Computed values

* MgTa2O6 in P42/mnm: DFT-PBEsol lowest optical phonon at the zone centre (negative if imaginary) 38.41 cm⁻¹, mean electronic relative permittivity 5.176, long-wavelength refractive index (mean over directions) 2.275, birefringence (extraordinary less ordinary index) 0.103 [experiment: refractive index 2.18 (along c, direct focusing in a polarizing microscope)]
* MnAu2 in I4/mmm, #139: DFT-PBEsol (remark: doubtful) lattice constant c 8.698 Å, longest distance from Mn to its first shell of neighbours 2.953 Å [experiment: a = 3.369, c = 8.756 Å (tetragonal)]
* TiAlNb5Ru7 in Amm2, #38: PET-OMat-S (machine-learned potential) (remark: without LO-TO splitting) highest zone-center phonon 322 cm-1
* tridymite-type aluminum phosphate in P6_3mc, #186: HSE06@PBE calculated smallest direct gap 7.098 eV
* vacancy-ordered double perovskite cesium tellurium chloride: DFT-PBEsol volume 31 Å³/atom [experiment: volume 31.65 Å³/atom (diffraction)]
* Cd2STe in P-4m2: PET-OMat-S (machine-learned potential) volume 31 Å³/atom
* VGeSi in Fdd2, #43: DFT-PBEsol lattice constant a 4.631 Å, lattice constant b 8.484 Å, lattice constant c 8.143 Å, density 6.296 g/cm³, mean distance to the nearest neighbour 2.501 Å
* Rb2RuF6 in P-3m1, #164: DFT-HSE06 magnetic moment 0.2 μB/atom
* nevskite (bismuth monoselenide) in P-3m1, #164, (0001) plane strained biaxially by +0.8%: PBE+D3(BJ) energy relative to the unstrained cell 0.802 meV/atom, mean in-plane stress, positive in tension 0.608 GPa
* Sb (antimony) in P6_3/mmc, #194: r2SCAN+SOC calculated band gap 0.0 eV [experiment: Sb (amorphous): band gap 0.1 eV]
* Ga2TeS in P4/mmm, #123, pressure: 4 GPa: DFT-PBEsol density of states within about 0.2 eV of the Fermi level 0.299 states/eV per atom, mean Fermi velocity 9.822 10⁵ m/s
* InS (indium monosulfide), 2D sheet, lattice fixed to that of InSe: WC calculated smallest direct gap 1.315 eV